DFT results

r2SCAN+rVV10 gives SnSb2Se2Te2 (R3m) an a-axis lattice constant of 4.187 Å and a unit-cell parameter c of 41.32 Å.

PBEsol predicts that HfTiGe2Si2 (F222) has an a-axis lattice constant of 4.994 Å, a cell length b of 8.542 Å, a unit-cell parameter c of 8.792 Å, a crystal density of 7.577 g/cm³, a ⟨dNN⟩ of 2.616 Å and a minimum nearest-neighbour distance of 2.604 Å.

PBEsol gives Cd2NF (R-3m) an a-axis lattice constant of 3.455 Å, a unit-cell parameter c of 16.64 Å, a crystal density of 7.471 g/cm³, a ⟨dNN⟩ of 2.375 Å and a minimum nearest-neighbour distance of 2.315 Å.

PBEsol gives phosphorus on the carbon site (P_{C}) in NbC (I4/mmm) (under +1.6% of biaxial strain in the (001) plane, 1 in 16) an a-axis lattice constant of 3.196 Å, a unit-cell parameter c of 4.482 Å, a doped-site bond distance d_avg, averaged over the 6 nearest neighbours of 2.423 Å and a volume change per atom of 1.305 %.

PBEsol predicts that B27 TiSi has an a-axis lattice constant of 6.454 Å, a cell length b of 3.620 Å, a unit-cell parameter c of 4.963 Å, a crystal density of 4.350 g/cm³, a ⟨dNN⟩ of 2.467 Å and a minimum nearest-neighbour distance of 2.390 Å. As measured, TiSi (Pnma) has a = 6.55, b = 3.64, c = 4.99 Å (published cell of synthetic TiSi, on the paper's own axes) and a density of 4.34 g/cm³ (orthorhombic, printed as specific gravity).

PBE+D3(BJ) predicts that ScSbSeTe2 (Cm) has an a-axis lattice constant of 13.84 Å, a cell length b of 3.900 Å, a unit-cell parameter c of 9.872 Å, a crystal density of 6.253 g/cm³, a ⟨dNN⟩ of 2.876 Å and a lattice parameter β (conventional cell) of 93.14 degrees.

PBEsol predicts that Cd substituting for In (site 1 of 5) in In5Sb4Bi (Cm) (1 in 15) has an a-axis lattice constant of 8.039 Å, a cell length b of 4.644 Å, a unit-cell parameter c of 19.06 Å, a doped-site bond distance d_avg, averaged over the 4 nearest neighbours of 2.791 Å and a volume change per atom of -0.600 %.

PBE+D3(BJ) gives BiSbTe3 (C2/m) an a-axis lattice constant of 20.23 Å, a cell length b of 4.328 Å, a unit-cell parameter c of 7.510 Å, a crystal density of 7.264 g/cm³, a ⟨dNN⟩ of 3.048 Å and a lattice parameter β (conventional cell) of 97.01 degrees.

PBE+D3(BJ) predicts that ZrTiSn2S8 (P3m1) has an a-axis lattice constant of 3.592 Å and a unit-cell parameter c of 22.86 Å.

PBE gives BeNi (R-3m) an a-axis lattice constant of 3.693 Å, a unit-cell parameter c of 4.521 Å, a crystal density of 6.316 g/cm³, a ⟨dNN⟩ of 2.260 Å and a mean separation ⟨d⟩ between beryllium and its 8 closest neighbors of 2.261 Å. Measurements on BeNi (Pm-3m) find a density of 6.252 g/cm³ (X-ray density).

PBEsol predicts that MgCdZn2Te4 (Cm) has an a-axis lattice constant of 14.66 Å, a cell length b of 4.411 Å, a unit-cell parameter c of 7.719 Å, a crystal density of 5.250 g/cm³, a ⟨dNN⟩ of 2.673 Å and a lattice parameter β (conventional cell) of 99.72 degrees.

LDA predicts that carbon on the nitrogen site (C_{N}) (next to 4 Nb and 2 Ta) in TaNbN2 (Pmm2) (25% C) has an a-axis lattice constant of 2.840 Å, a cell length b of 2.939 Å, a unit-cell parameter c of 5.096 Å, a doped-site bond distance d_avg, averaged over the 6 nearest neighbours of 2.210 Å and a volume change per atom of 1.238 %.

r2SCAN gives Ir substituting for Ru in TaRuSb (F-43m) (1 in 8) an a-axis lattice constant of 6.160 Å, a doped-site bond distance d_avg, averaged over the 8 nearest neighbours of 2.689 Å and a volume change per atom of 0.308 %.

r2SCAN predicts that arsenic on the tin site (As_{Sn}) (next to 1 Si and 3 Sn) in SnSi2 (C2/m) (8.33% As) has an a-axis lattice constant of 17.58 Å, a cell length b of 4.089 Å, a unit-cell parameter c of 8.220 Å, a doped-site bond distance d_avg, averaged over the 4 nearest neighbours of 2.594 Å and a volume change per atom of -0.837 %.

LDA predicts that V substituting for Ge (4-fold site) in γ-Ge3N4 (Fd-3m) (1 in 12) has an a-axis lattice constant of 8.188 Å, a doped-site bond distance d_avg, averaged over the 4 nearest neighbours of 1.871 Å and a volume change per atom of 0.464 %.

r2SCAN gives gallium on the gold site (Ga_{Au}) in InAuSb2 (P3m1) (1 in 9) an a-axis lattice constant of 4.371 Å, a unit-cell parameter c of 7.692 Å, a doped-site bond distance d_avg, averaged over the 4 nearest neighbours of 2.699 Å and a volume change per atom of 0.344 %.

PBE predicts that Li2F (P-3m1) has an a-axis lattice constant of 2.887 Å and a unit-cell parameter c of 5.056 Å.

PBE+D3(BJ) gives As substituting for Se (site 1 of 2) in InGa3Se2S2 (P3m1) (1 in 8) an a-axis lattice constant of 3.775 Å, a unit-cell parameter c of 15.45 Å, a doped-site bond distance d_avg, averaged over the 3 nearest neighbours of 2.409 Å and a volume change per atom of -0.963 %.

r2SCAN predicts that Sn substituting for Al (next to 6 Al and 6 Cu) in eta2-AlCu (C2/m) (20% Sn) has an a-axis lattice constant of 12.36 Å, a cell length b of 4.114 Å, a unit-cell parameter c of 7.047 Å, a doped-site bond distance d_avg, averaged over the 12 nearest neighbours of 2.811 Å and a volume change per atom of 6.605 %.

PBE predicts that K3SbS4 (Cmc2_1) has an a-axis lattice constant of 10.88 Å, a cell length b of 11.53 Å, a unit-cell parameter c of 7.809 Å, a crystal density of 2.492 g/cm³, a ⟨dNN⟩ of 2.685 Å and a mean separation ⟨d⟩ between antimony and its 4 closest neighbors of 2.368 Å. When it is measured, a = 10.731, b = 11.279, c = 7.709 Å (powder, 295 K, synchrotron X-ray diffraction, on the paper's own axes).

r2SCAN predicts that silver on the magnesium site (Ag_{Mg}) in MgCd3O4 (Amm2) (1 in 4) has an a-axis lattice constant of 3.607 Å, a cell length b of 8.636 Å, a unit-cell parameter c of 8.212 Å, a doped-site bond distance d_avg, averaged over the 4 nearest neighbours of 2.237 Å and a volume change per atom of 0.777 %.

r2SCAN gives zinc on the aluminum site (Zn_{Al}) (next to 1 As, 1 P and 2 Sb) in Al5GaP2As3Sb (Cm) (10% Zn) an a-axis lattice constant of 14.99 Å, a cell length b of 3.940 Å, a unit-cell parameter c of 9.655 Å, a doped-site bond distance d_avg, averaged over the 4 nearest neighbours of 2.496 Å and a volume change per atom of -0.693 %.

PBE predicts that CoNi3Si8 (Pm-3m) has an a-axis lattice constant of 5.407 Å.

PBEsol predicts that BaSrRuO4 (I4mm) has an a-axis lattice constant of 3.888 Å, a unit-cell parameter c of 13.05 Å, a crystal density of 6.565 g/cm³, a ⟨dNN⟩ of 2.153 Å and a minimum nearest-neighbour distance of 1.945 Å.

PBEsol gives MoP (P-6m2) an a-axis lattice constant of 3.208 Å, a unit-cell parameter c of 3.174 Å, a crystal density of 7.451 g/cm³, a ⟨dNN⟩ of 2.439 Å and a minimum nearest-neighbour distance of 2.439 Å. Experimentally, it has a = 3.23, c = 3.207 Å (WC type, hexagonal) and a density of 7.34 g/cm³.

PBEsol gives bismuth on the silicon site (Bi_{Si}) (next to 4 C) in GeSi2C2Sn (P3m1) (1 in 8) an a-axis lattice constant of 3.581 Å, a unit-cell parameter c of 8.746 Å, a doped-site bond distance d_avg, averaged over the 4 nearest neighbours of 2.407 Å and a volume change per atom of 5.696 %.

PBEsol gives FeAlF5 (Immm) an a-axis lattice constant of 3.573 Å, a cell length b of 6.195 Å, a unit-cell parameter c of 7.445 Å, a crystal density of 3.583 g/cm³, a ⟨dNN⟩ of 1.822 Å and a minimum nearest-neighbour distance of 1.787 Å. As measured, it has a = 3.557, b = 6.203, c = 7.429 Å (diffraction, on the paper's own axes).

PBE predicts that TaNb2N3 (P-6m2) has an a-axis lattice constant of 2.957 Å and a unit-cell parameter c of 8.667 Å.

PBEsol predicts that Hf2Ta3C5 (R-3m) has an a-axis lattice constant of 3.180 Å and a unit-cell parameter c of 39.05 Å.

PBE gives wurtzite ZnSe (P63mc) (under +2% of biaxial strain in the (0001) plane) an a-axis lattice constant of 4.131 Å and a unit-cell parameter c of 6.560 Å. In experiments on unstrained ZnSe (P63mc), a = 4.003, c = 6.54 Å (single crystal).

PBEsol gives bismuth on the silicon site (Bi_{Si}) (site 1 of 3) in 6H-SiC (P6_3mc) (1 in 24) an a-axis lattice constant of 3.110 Å, a unit-cell parameter c of 15.26 Å, a doped-site bond distance d_avg, averaged over the 4 nearest neighbours of 2.140 Å and a volume change per atom of 2.576 %.

PBEsol predicts that arsenic on the sulfur site (As_{S}) in spinel CuTi2S4 (Fd-3m) (12.5% As) has an a-axis lattice constant of 9.933 Å, a doped-site bond distance d_avg, averaged over the 4 nearest neighbours of 2.458 Å and a volume change per atom of 1.800 %.